First-principles data

Formula & Space group & expt. & Theory & Result \\
\hline
cubic Sc$_{6}$CBi$_{2}$ & No. 225 & - & r2SCAN meta-GGA & 3d-projected electron count per Sc site in the occupied bands 1.9; band center ε_3d − E$_{F}$ of occupied Sc states -1.93 eV; 2p-projected electron count per C site in the occupied bands 3.5; band center ε_2p − E$_{F}$ of occupied C states -3.20 eV; 6s-projected electron count per Bi site in the occupied bands 1.6; band center ε_6s − E$_{F}$ of occupied Bi states -12.07 eV \\
tetragonal In$_{2}$SbTe & No. 123 & - & r²SCAN+rVV10 & volume-normalized absorption cross section of a small nanosphere in water (400–700 nm) 11 μm²/μm³; volume-normalized absorption cross section of a small nanosphere in water (700–1350 nm) 6.7 μm²/μm³ \\
Ba2YbCu4O8 & Cmmm & - & r2SCAN meta-GGA & 3d-projected electron count per Cu site in the occupied bands 9.2; band center ε_3d − E$_{F}$ of occupied Cu states -2.85 eV; 2p-projected electron count per O site in the occupied bands 5.1; band center ε_2p − E$_{F}$ of occupied O states -3.20 eV \\
orthorhombic Ga$_{3}$Ni$_{2}$Mg & No. 63 & - & r2SCAN meta-GGA & Ni 3d partial density of states at the Fermi level per eV per Ni atom 0.47; Ga 4s partial density of states at the Fermi level per eV per Ga atom 0.065; Ga 4p partial density of states at the Fermi level per eV per Ga atom 0.34 \\
spinel Co$_{3}$O$_{4}$ & - & ordered moment = 3.26 μB (spinel, powder, for Co, 4.2 K, neutron diffraction) & HSE06 hybrid DFT & highest Co on-site moment magnitude within atom-centered spheres 2.48 μ_B \\
tetragonal RhCrTa$_{6}$ & No. 139 & - & r2SCAN meta-GGA & atomic volume 16.6 Å3/atom \\
orthorhombic IrBaGe$_{2}$ & No. 63 & - & r2SCAN meta-GGA & absolute value of the nuclear quadrupole coupling constant of germanium 27.7 MHz; highest-frequency Ge NQR line 4.46 MHz \\
Ag2CuTe2S6 & C2/m & - & r2SCAN meta-GGA & magnetization M 0.00 μ_B/atom \\
hexagonal Ga$_{6}$Y$_{2}$Ca & No. 191 & - & r2SCAN meta-GGA & real part of the dielectric function at 633 nm -3.0; ε″(633 nm) 19 \\
monoclinic Y$_{6}$GeC$_{2}$Se$_{3}$ & No. 12 & - & r2SCAN meta-GGA & electronic DOS at the Fermi energy 0.093 per eV per atom \\
monoclinic ReZnSr$_{2}$O$_{6}$ & No. 14 & - & r2SCAN meta-GGA & energy above the ground-state hull 17 meV atom⁻¹; cohesion energy 5.37 eV per atom; density ρ 6.99 g/cm³; formation energy with SOC -2.402 eV per atom \\
Li2C6H4O8S2·2H2O & P-1 & - & r²SCAN+rVV10 & electron effective mass m* (in-plane) 6.2 m_e; conduction-band density-of-states effective mass 7.5 m_e; 300 K effective density of conduction-band states N$_{C}$ 5.1e+20 per cm³; splitting between the lowest and second-lowest conduction bands 1.07 eV; hole effective mass m$_{p}$* 9.4 m_e; effective hole mass in the layer plane 6.3 m_e \\
C14H20N2O & P-1 & - & r²SCAN+rVV10 shifted to the HSE06 gap & photon energy at which the direct absorption coefficient reaches 1 μm⁻¹ 5.33 eV; computed absorption onset energy minus bandgap 0.09 eV; photon energy at which the direct absorption coefficient reaches 10 μm⁻¹ 5.42 eV; direct contribution to the absorption coefficient at 589 nm 0.00 per μm; photovoltaic efficiency limit of a 0.5 μm film from direct optical transitions 0.0 % \\
CmOBr & P4/nmm & - & r²SCAN+rVV10 & absolute value of the nuclear quadrupole coupling constant of bromine 38.8 MHz; highest-frequency Br NQR line 19.4 MHz \\
Mg30ZnNiO32 & P4/mmm & - & r²SCAN+U & conduction-band density-of-states effective mass 8.8 m_e; 300 K effective density of conduction-band states N$_{C}$ 6.5e+20 per cm³; gap to the next-higher conduction band in the same spin channel 0.02 eV; opposite-spin CB edge relative to the overall CB minimum 0.66 eV; hole effective mass m$_{p}$* 1.9 m_e; m$_{dh}$* 2.3 m_e \\
rhombohedral NiLaCaSi & No. 160 & - & r²SCAN+rVV10 & width of the hyperbolic region 0.00 eV; average interband contribution to Im(ε) in the 800–2500 nm range 37 \\
In4GaSn2 & R-3m & - & r2SCAN meta-GGA & elastic stiffness C11 54.6 GPa; elastic stiffness C12 38.9 GPa; elastic stiffness C13 35.9 GPa; elastic stiffness C33 61.9 GPa; elastic stiffness C44 16.6 GPa; elastic stiffness C14 -7.6 GPa \\
hexagonal GeNb$_{3}$O$_{6}$ & No. 193 & - & r2SCAN meta-GGA & rigidity modulus 58.1 GPa; tensile modulus 151 GPa; Poisson's ratio ν 0.30; density ρ 5.60 g/cm³; bulk modulus 116 GPa; universal anisotropy index (5G_V/G$_{R}$ + K$_{V}$/K$_{R}$ − 6) 6.6 \\
trigonal Zn$_{2}$CaSb$_{2}$ & No. 164 & - & r²SCAN+rVV10 & 3d-projected electron count per Zn site in the occupied bands 10; barycentre of the filled part of the Zn 3d band referenced to the valence band edge E$_{v}$ -7.86 eV; 5s-projected electron count per Sb site in the occupied bands 1.8; barycentre of the filled part of the Sb 5s band referenced to the valence band edge E$_{v}$ -9.86 eV; 5p-projected electron count per Sb site in the occupied bands 4.8; barycentre of the filled part of the Sb 5p band referenced to the valence band edge E$_{v}$ -2.92 eV \\
Mn3Ni20P6 & Fm-3m & - & r2SCAN meta-GGA & B$_{0}$ 199 GPa \\
tetragonal SnPtMg$_{2}$La & No. 107 & - & r2SCAN meta-GGA & bare intraband plasma frequency ħω_p 4.30 eV; minimum Drude plasma frequency over polarization directions 4.05 eV; first (lowest) plasmon energy 11.07 eV; LSPR quality factor −ε′/ε″ (λ = 633 nm) 0.48; percentage of solar radiation absorbed by an opaque slab 41 %; daylight transmission at 10 nm thickness 29 % \\
tetragonal ordered Cu$_{3}$Ge$_{0.75}$Si$_{0.25}$ & No. 123 & - & r2SCAN meta-GGA & formation enthalpy 0.02 eV per atom \\
CsKPdH4 & I-4m2 & - & r2SCAN meta-GGA & m$_{e}$* 0.81 m_e \\
cubic BeRu$_{2}$W & No. 225 & - & r2SCAN meta-GGA & L* (CIELAB colour) 81; a* value -2; yellowness (b*) -3; C* 3 \\